Calculated properties

crystal, symmetry, case, theory, remark, result, measured
Zr₁₆Cu₇N₁₆Se₁₂, "R3m, #160", -, r²SCAN, -, atomic volume 15.5 Å3/atom, -
zirconium gallium silicide (Zr₂GaSi₃), "Pmma, #51", -, r²SCAN, -, atomic volume 17.1 Å3/atom, -
Li2AgAsS4, I-4, (101) surface, r²SCAN+rVV10, -, surface formation energy 0.45 J m-2, -
Zn₁₁Ni₉Al₂O₂₄H₂, "C2/m, #12", -, HSE06, -, mass per unit volume 6.24 g/cm³; decomposition energy ΔE_d (compound minus competing phases) 121 meV atom⁻¹, -
TiSr₂GeO₆, "P4/mmm, #123", -, HSE06, -, computed E_g^dir 4.21 eV; bandgap calculated with spin–orbit coupling (SOC) 4.08 eV, -
cesium selenide (Cs₂Se₂), "Pbam, #55", -, r²SCAN+rVV10, -, atomic volume 37.0 Å3/atom, -
lithium magnesium rhodium fluoride (LiMg₄RhF₁₂), "P2₁, #4", -, r²SCAN, -, atomic volume 11.1 Å3/atom, -
silver rhodium sulfide (AgRhS₂), "R3̄m, #166", -, r²SCAN+rVV10, -, mass per unit volume 5.99 g/cm³; decomposition energy ΔE_d (compound minus competing phases) -5 meV atom⁻¹; cohesive energy E_c 4.24 eV atom⁻¹, -
orthorhombic SnCsBr₃, -, -, r²SCAN+rVV10, -, rigidity modulus 8 GPa; Young's modulus 21 GPa, -
Sc2NiGa, Fm-3m, -, r²SCAN, -, computed band gap E_g 0.00 eV, -
Bi10Cu11Sb2S23, Pm, -, r²SCAN, -, net magnetization 0.00 μB/atom, -
Sr₃NaSbO₆, "C2/c, #15", -, r²SCAN, -, atomic volume 15.2 Å3/atom, -
La₉BaAs₈SeS, "Cm, #8", -, r²SCAN+rVV10, -, formation energy -1.95 eV atom⁻¹, -
lanthanum cadmium nickel oxide (La₂CdNiO₆), "P2₁/c, #14", -, "derived from HSE06, and from the study of doping limits (r²SCAN, against HSE06's band edges)", -, energy span from the hole-doping limit to the electron-doping limit 1.10 eV, -
nickel iridium germanide (NiIrGe₃), "Pnma, #62", -, RPBE, −0.42 eV and +0.04 eV on other faces, H adsorption energy (RPBE) -0.34 eV, -
hexagonal Sb2Te, P-3m1, -, r²SCAN+D4, -, bulk modulus K 33 GPa, -
strontium tin selenide (Sr₂SnSe₃), "P3̄m1, #164", (0001)-oriented surface, r²SCAN, -, ionization potential (IP) 5.28 eV, -
thallium copper oxide (TlCu₂O₄), "I4₁/a, #88", -, r²SCAN+U+rVV10, -, largest atomic magnetic moment 0.62 μB, -
Nb₂₉Se₆S₄, "C2/m, #12", -, r²SCAN, -, atomic volume 18.9 Å3/atom, -
technetium antimonide (TcSb), "P2₁3, #198", -, r²SCAN, -, net magnetization 0.00 μB/atom, -
orthorhombic perovskite RhGdO₃, -, -, BEEF-vdW, the magnetic order is undecided, net magnetization 0.00 μB/atom, -
Be7Si11C4N14, Pmc21, -, r²SCAN, -, electron effective mass m* 0.62 m_0, -
Ba₄Ni₃CrP₈O₂₈, "P1, #1", -, r²SCAN+U, -, bulk modulus K 49 GPa, -
gadolinium ruthenium oxide (Gd₂RuO₆), "P3̄, #147", (202̄1)-oriented surface, r²SCAN, -, surface formation energy 0.95 J m-2, -
Sc₃CSe₂, "P3̄m1, #164", -, r²SCAN, -, formation energy -1.51 eV atom⁻¹, -
SbN₉(112̄3) surface, "R3̄, #148", -, r²SCAN+rVV10, -, surface formation energy 0.22 J m-2, -
Nb₄Hf₂Ge₆Sb₅Te, "P4mm, #99", -, r²SCAN, -, bulk modulus K 115 GPa, -
Ba₂Zr₉C₆Bi₄, "R3̄, #148", -, r²SCAN, -, mass per unit volume 7.39 g/cm³; decomposition energy ΔE_d (compound minus competing phases) 19 meV atom⁻¹; cohesive energy E_c 6.14 eV atom⁻¹; density of states at the Fermi level 0.30 per eV per atom, -
calcium tungsten oxide (Ca₃WO₆), "P2₁/c, #14", -, r²SCAN+rVV10, -, atomic volume 12.7 Å3/atom, volume 12.91 Å³/atom (diffraction)
HgSn₁₁C₂₄O₄₈, "C2, #5", -, r²SCAN+rVV10, -, atomic volume 13.2 Å3/atom, -
titanium manganese ruthenium silicide (Ti₂MnRu₃Si₂), "P4̄m2, #115", (111)-oriented surface, r²SCAN, -, vacuum work function 3.98 eV, -
molybdenum oxide (MoO₃), "P31c, #159", -, r²SCAN+U, -, formation energy -1.86 eV atom⁻¹, "MoO3 (Pnma): formation enthalpy -770 kJ/mol, or -2 eV/atom (298 K)"